compound  symmetry  system  functional  remark  result  experiment
PtNiZn<sub>2</sub>  -  (110)-oriented slab, film thickness ca. 9 Å, Miller indices {101} in the underlying tetragonal lattice, Co substitution at the outermost Ni positions  RPBE  doubtful  computed band gap 0.00 eV  -
In<sub>4</sub>Ga<sub>2</sub>Se<sub>5</sub>S  Cm  -  PBE+D3(BJ)  -  volume 27.0 Å³ per atom  -
diamond-cubic germanium  Fd-3m  -  MACE-MPA-0 (machine-learned potential)  -  volume 23.4 Å³ per atom  volume = 22.64 Å³/atom (298 K, diffraction)
PbSnSSe  R3m  (11-20) surface, 10.5 Å film  GGA-PBEsol  -  surface energy 0.40 J/m²  -
ordered Al<sub>0.25</sub>In<sub>0.25</sub>Ga<sub>0.5</sub>Sb  Pm  -  GGA-PBEsol  -  mean distance from Sb to its 4 nearest neighbours 2.699 Å  -
HfSnSiGeO<sub>8</sub>  I-4  -  r²SCAN  -  volume 10.0 Å³ per atom  -
stishovite (SiO2)  P42/mnm  (100) surface, 12.7 Å film  SevenNet-0 (machine-learned potential)  -  surface energy 1.05 J/m²  SiO2 (phase not stated): mean surface energy = 0.287 J/m² (surface free energy in vacuo)
GeBiSbTe₄  R3m  two-dimensional crystal, 2L  LDA  doubtful  work function 5.37 eV  -
β-GaSe  P63/mmc  sheet, 1 layer  LDA+SOC  -  electron affinity 4.11 eV  GaSe (phase not stated): electron affinity = 3.35 eV
rhombohedral elemental bismuth  -  (11-20) face, 13.6 Å thick film  PBE+D3(BJ)  -  computed band gap 0.00 eV  bulk Bi (R-3m): smallest direct gap = 0.01 eV (0 K, L-point gap of a semimetal, indirect band overlap)
CaLaCu<sub>4</sub>Ge<sub>4</sub>  C2/m  neutral interstitial Cu, 30-site supercell  GGA-PBE  -  largest shift of a host atom 0.425 Å  -
spinel trizirconium tetranitride  -  -  HSE06@PBE  -  computed band gap 1.76 eV  Zr3N4 (cubic (c-Zr3N4), I-43d): band gap = 1.6 eV
BaH2  Fm-3m  K substituting for Ba, 1 in 16  GGA-PBEsol  -  substitution energy 2.99 eV  -
CaZn<sub>3</sub>Cu<sub>2</sub>  Cmmm  -  MACE-MPA-0 (machine-learned potential)  -  volume 16.8 Å³ per atom  -
InGaAl2O6  Cm  -  PW91  -  energy of formation -2.32 eV per atom  -
SnMoS<sub>2</sub>Se<sub>2</sub>  P3m1  Sn-site Sb, site fraction 1/4  PBE+D3(BJ)  -  substitution energy 0.42 eV  -
ordered Zn<sub>0.2</sub>Hg<sub>0.8</sub>S  F222  -  GGA-PBE  -  volume 25.5 Å³ per atom  -
half-Heusler ErNiSb  F-43m  -  GGA-PBEsol  -  computed band gap 0.00 eV  -
wurtzite-derived magnesium germanium nitride  -  (010) face, 16.6 Å thick film  GGA-PBE  -  mean distance to the nearest neighbour 1.907 Å; distance between the film's outermost nuclei 15.29 Å; shortest distance between two atoms 1.758 Å  -
CdI2-type magnesium diiodide  -  -  vdW-DF-cx  -  volume 34.1 Å³ per atom  volume = 34.18 Å³/atom (150 K, diffraction)
InAl<sub>2</sub>Sb<sub>3</sub>  P3m1  (11-20) face, 6.7 Å thick film  PBEsol+D3  -  ionization potential 4.75 eV  -
titanium disilicide  -  (100)-oriented slab, t ≈ 7 Å, outermost Ti atoms replaced with Hf  WC  -  density of states within about 0.2 eV of the Fermi level 0.660 states/eV per atom  -
ordered Sn<sub>0.75</sub>Ge<sub>0.25</sub>O<sub>2</sub>  Cmmm  Sn-site In (site 2 of 2), site fraction 1/6  GGA-PBEsol  -  substitution energy 2.16 eV  -
ordered Hf<sub>0.5</sub>Zr<sub>0.5</sub>N  C2/m  N-site C (next to 2 Hf and 4 Zr), 6.25% C substitution  r²SCAN  -  density of states within about 0.4 eV of the Fermi level 0.300 states/eV per atom  -